Compound	Symmetry	System	Functional	Result	experiment
Hg2GeTe4	I-4	-	hybrid DFT (HSE06)	calculated minimum direct energy gap 0.79 eV	band gap 0.4 eV (polycrystal, Goldsmid-Sharp estimate from the measured Seebeck maximum)
monoclinic ordered K₁.₅Na₀.₅PtAs₂	Pc, No. 7	-	r2SCAN+rVV10	net spin moment 0.00 μ_B/atom	-
orthorhombic MgLu₂CaO₅	Cmcm, No. 63	-	DFT-PBE	cell volume per atom 12.9 Å³ per atom	-
TaMn2	Fd-3m	no spin	DFT-PBE	E_form -0.19 eV/atom	TaMn2 (C14 Laves, MgZn2-type, P63/mmc): formation enthalpy -43.51 kJ/mol (high-temperature direct synthesis calorimetry)
NaBi(BO3)2	R-3	-	DFT (r2SCAN)	ρ 5.08 g cm⁻³; energy above the lowest-energy combination of other phases 28 meV/atom; E_coh per atom 5.23 eV/atom	-
trigonal SnGa₃Ni₃Ge₂	P3m1, No. 156	-	DFT (r2SCAN)	net spin moment 0.00 μ_B/atom	-
orthorhombic TiLaSrO₄	Fmm2, No. 42	-	r2SCAN+U	maximum local magnetic moment 0.61 μ_B; μ_0M_s 0.00 T; energetic preference for ferromagnetism over the lowest-lying alternative ordering -19 meV per magnetic atom	-
MgSiF6	P312	-	hybrid DFT (HSE06)	calculated band gap 10.13 eV	-
tetragonal MgO	I4₁md, No. 109	-	r2SCAN+U	E_form -2.63 eV/atom	MgO (Fm-3m): formation enthalpy -601.7 kJ/mol (298 K, Kubaschewski thermochemical tables)
tetragonal CrSeCl	I4₁md, No. 109	-	DFT-PBE	ρ 4.13 g cm⁻³; E_coh per atom 3.54 eV/atom	-
orthorhombic FeLiO₂	Pnnm, No. 58	-	r2SCAN+U	ρ 4.52 g cm⁻³; energy above the lowest-energy combination of other phases 78 meV/atom	FeLiO2 (cubic, Fm-3m): density 4.368 g/cm³ (single crystal)
tetragonal MoK₂Cl₄	P4/mmm, No. 123	-	r2SCAN+rVV10	net spin moment 0.00 μ_B/atom	-